* monoclinic O₄SrTe (C2/c, No. 15): N12 V/N 14 Å³/atom [experimental value: O4SrTe (Pbcn): volume = 15.40 Å³/atom (295 K, diffraction)]
* tetragonal AsNb₄Ni (P4/mcc, No. 124), (101) slab, 5.8 Å film: PBEsol vacuum work function 4.0 eV